First-principles data

MnCr2SiSe6 [R3], under biaxial strain of -1% in the (0001) plane / r2SCAN meta-GGA / calculated band gap 0.22 eV
Sc4Ge2N [I4/mmm] / HSE06 hybrid DFT / calculated band gap 0.00 eV
NbMoWPt2Si6 [P1], P1 atomic arrangement with 100% mixed pairs / optB88-vdW / calculated band gap 0.00 eV
Ba3Nb2TiO9 [P-3m1], at 5 gigapascals / r2SCAN meta-GGA / calculated band gap 0.00 eV
Pb4SnS3Se2 [I4/mmm], -1% uniaxial strain along [110] / N12 / calculated band gap 0.23 eV
Cu2GeS3 [Imm2], +1.5% biaxial (001) strain at constant perpendicular cell length / HSE06 hybrid DFT (remark: doubtful) / calculated band gap 0.60 eV [lab value: unstrained Cu2GeS3 (Cc): band gap 1.59 eV (exciton photoluminescence)]
La6As2P3Te [C2/m] / HSE06 hybrid DFT / calculated band gap 0.00 eV
TeAsI [P21/m] / HSE06+D3 / calculated band gap 1.31 eV
MnWB [P4/mbm] / HISS / calculated band gap 0.00 eV
C11H15CuCl2N2O2 [P1] / GW (G0W0 from r2SCAN) / calculated band gap 2.61 eV
YSn2 [P6/mmm] / HSE06 hybrid DFT / calculated band gap 0.00 eV
PtRh3Al4 [Im-3m] / HSE06 hybrid DFT / calculated band gap 0.00 eV
Mg4MnPd5 [P4/mmm] / r2SCAN meta-GGA (remark: not the ground state) / calculated band gap 0.00 eV
Fe9Al2Si [P-3m1] / HSE06 hybrid DFT / calculated band gap 0.00 eV
KCu2AsO4 [I222] / HSE06 hybrid DFT / calculated band gap 1.86 eV
Sn5STe4 [R-3m], +2% biaxial (10-10) strain at constant perpendicular cell length / r2SCAN meta-GGA / calculated band gap 0.00 eV
InGaAl8As4P6 [Pm], under biaxial strain of -1.5% in the (001) plane / GW (G0W0 from PBEsol) / calculated band gap 1.75 eV
AgInSe2 [P42/m] / PBEsol+D3 / calculated band gap 2.27 eV [lab value: AgInSe2 (I-42d): band gap 1.18 eV]
Y3HfN4 [Cmmm] / HSE06 hybrid DFT / calculated band gap 0.00 eV
Mn5Os [Amm2] / DFT (PBEsol) / calculated band gap 0.00 eV
V3ZrS8 [R-3m], cell parameters taken from Hf3ZrS8 / PBEsol+DMFT / calculated band gap 0.00 eV
CuZrF6 [P-3] / r2SCAN meta-GGA / calculated band gap 0.00 eV
TiPtTe4 [P2/m], at 0.5 gigapascals / DFT-LDA / calculated band gap 0.00 eV
Ru4CoAu4 [I4/mmm] / DFT (PBEsol) / calculated band gap 0.00 eV